Simulation summary

L12 PtCo3; r²SCAN; mean atomic volume 12 Å³/atom
BaIrTe3 (Pnma); r²SCAN; mean atomic volume 31 Å³/atom
AlVO4 (aluminium vanadate) (P-1); r²SCAN; mean atomic volume 9 Å³/atom
GaCuTi6 (P4/mmm); r²SCAN; mean atomic volume 16 Å³/atom
Ag2Mo3Si5 (Pmmn); r²SCAN; mean atomic volume 14 Å³/atom
Ta3Te5 (P2_1/m); r2SCAN+rVV10; mean atomic volume 26 Å³/atom
AuGaSiO5 (P21/c); r2SCAN+rVV10; mean atomic volume 12 Å³/atom
CoAl2 (I4/mmm); r²SCAN; mean atomic volume 15 Å³/atom
Mn2CaSi2 (I4/mmm); r²SCAN; mean atomic volume 18 Å³/atom
AlMn3LaN4 (P2_1/c); r²SCAN; mean atomic volume 13 Å³/atom
BBi (boron bismuthide) (Cmme); r2SCAN+rVV10; mean atomic volume 19 Å³/atom
Hf2NiO6 (P2/c); r2SCAN+U; mean atomic volume 10 Å³/atom
Co3Ce2P2N2 (I4mm); r2SCAN+rVV10; mean atomic volume 13 Å³/atom
RhCo2 (P-3m1); r2SCAN+rVV10; mean atomic volume 12 Å³/atom
Ir3WO8 (Immm); r²SCAN; mean atomic volume 11 Å³/atom
MnFe4Ga (Cmmm); PBEsol; mean atomic volume 11 Å³/atom
Al3BiO6 (C2/c); r2SCAN+rVV10; mean atomic volume 11 Å³/atom
TaAgBa2O5 (R3); r²SCAN; mean atomic volume 17 Å³/atom
Ti2Si5 (Cmcm); r²SCAN; mean atomic volume 15 Å³/atom
Na4NbO5 (P-1); r²SCAN; mean atomic volume 12 Å³/atom
PtAu2MoO6 (C2); r²SCAN; mean atomic volume 15 Å³/atom
HfSbPS6 (P2_1); r2SCAN+rVV10; mean atomic volume 26 Å³/atom
ZnAlPO (P1), no spin; r2SCAN+rVV10; mean atomic volume 16 Å³/atom
NiSO4·H2O (C2/c); r2SCAN+rVV10; mean atomic volume 9 Å³/atom; vs experimental value: volume = 9.50 Å³/atom (diffraction)
NiTaB (Pnma); revTPSS; mean atomic volume 11 Å³/atom
SrZnAl2S5 (Pna21); r²SCAN; mean atomic volume 25 Å³/atom
Zr2BaO5 (Cmmm); r²SCAN; mean atomic volume 14 Å³/atom
orthorhombic dimolybdenum carbide; r²SCAN; mean atomic volume 12 Å³/atom
ScZr8Co9Ni3Sn9 (P31m); PBEsol; mean atomic volume 17 Å³/atom
AlSrO2F (P2_1/m); r²SCAN; mean atomic volume 13 Å³/atom
Sr4ON2 (Fd-3m); r²SCAN; mean atomic volume 22 Å³/atom
GeTaWS7 (Pm); r2SCAN+rVV10; mean atomic volume 21 Å³/atom